{"compound": "ordered ZnS₀.₅Se₀.₅", "space_group": "Cm", "method": "Stillinger-Weber (force field)", "average volume per atom [Å^3/atom]": 21.4}
{"compound": "IrRhZnGe", "space_group": "F-43m", "method": "DFT (PBE)", "average volume per atom [Å^3/atom]": 14.1}
{"compound": "CaF2-type CoSi₂", "method": "DFT (PBE)", "average volume per atom [Å^3/atom]": 12.8, "experiment": "volume 12.87 Å³/atom (diffraction)"}
{"compound": "low quartz (SiO₂)", "method": "MACE-MPA-0 (machine-learned potential)", "average volume per atom [Å^3/atom]": 13.4, "experiment": "volume 12.58 Å³/atom (diffraction)"}
{"compound": "SnGeTeSe", "space_group": "Cm", "method": "DFT (PBEsol)", "average volume per atom [Å^3/atom]": 26.2}
{"compound": "4Ha-NbSe₂", "method": "PBE+D3(BJ)", "average volume per atom [Å^3/atom]": 20.6, "experiment": "volume 22.24 Å³/atom (diffraction)"}
{"compound": "ordered In₀.₇₅Al₀.₂₅N", "space_group": "Pm", "method": "PET-OMAD-S (machine-learned potential)", "average volume per atom [Å^3/atom]": 14.1}
{"compound": "cubic ZnIn2S4", "space_group": "Fd-3m", "method": "DFT (r2SCAN)", "average volume per atom [Å^3/atom]": 21.5, "experiment": "volume 21.21 Å³/atom (diffraction)"}
{"compound": "ordered GaP₀.₂₅As₀.₅Sb₀.₂₅", "space_group": "Pmm2", "method": "DFT (PBEsol)", "average volume per atom [Å^3/atom]": 23.3}
{"compound": "Nb₂Se₃", "space_group": "P2₁/m", "method": "DFT (PBE)", "average volume per atom [Å^3/atom]": 20.6, "experiment": "volume 20.02 Å³/atom (diffraction)"}
{"compound": "TiPtSiGe", "space_group": "Pmc2₁", "method": "PET-OMAD-S (machine-learned potential)", "remark": "doubtful: it relaxed to a cell whose proportions differ from the given one's by over 8%", "average volume per atom [Å^3/atom]": 15.4}
{"compound": "K₂WBr₆", "space_group": "Fm-3m", "method": "DFT (r2SCAN)", "average volume per atom [Å^3/atom]": 31.0}
{"compound": "galena (PbS)", "method": "PET-MAD-S 1.6 (machine-learned potential)", "average volume per atom [Å^3/atom]": 26.8, "experiment": "volume 25.91 Å³/atom (150 K, diffraction)"}
{"compound": "ordered ZnS₀.₆Se₀.₄", "space_group": "R3m", "method": "DFT (PBEsol)", "average volume per atom [Å^3/atom]": 20.5}
{"compound": "Cs₃BrI₂", "space_group": "Cmmm", "method": "MACE-MPA-0+D3(BJ) (machine-learned potential)", "average volume per atom [Å^3/atom]": 44.9}
{"compound": "RbO₃Br", "space_group": "R3m", "method": "r²SCAN+D3(BJ)-ATM", "average volume per atom [Å^3/atom]": 17.6}
{"compound": "ordered In₀.₂₅Ga₀.₂₅Al₀.₅P₀.₂₅As₀.₇₅", "space_group": "Amm2", "method": "PBE+D3", "average volume per atom [Å^3/atom]": 24.2}
{"compound": "FeSi-type MnSi", "method": "DFT (PBE)", "average volume per atom [Å^3/atom]": 11.6, "experiment": "volume 11.84 Å³/atom (diffraction)"}
{"compound": "ordered Sn₀.₅Si₀.₅O₂", "space_group": "Cmmm", "method": "DFT (r2SCAN)", "average volume per atom [Å^3/atom]": 9.9}
{"compound": "ordered PbSe₀.₂₅S₀.₇₅", "space_group": "Pm-3m", "method": "DFT (PBEsol)", "average volume per atom [Å^3/atom]": 26.4}
{"compound": "FeOCl", "space_group": "Pmmn", "method": "optB88-vdW", "remark": "not the ground state", "average volume per atom [Å^3/atom]": 16.3, "experiment": "volume 16.47 Å³/atom (diffraction)"}
{"compound": "Hg₇Se₂Te₅", "space_group": "Cm", "method": "DFT (LDA)", "average volume per atom [Å^3/atom]": 32.0}
{"compound": "ordered InP₀.₅As₀.₅", "space_group": "P2₁3", "method": "DFT (PBE)", "average volume per atom [Å^3/atom]": 25.4}
{"compound": "Ge-I", "method": "PET-OMAD-S (machine-learned potential)", "average volume per atom [Å^3/atom]": 22.8, "experiment": "volume 22.64 Å³/atom (298 K, diffraction)"}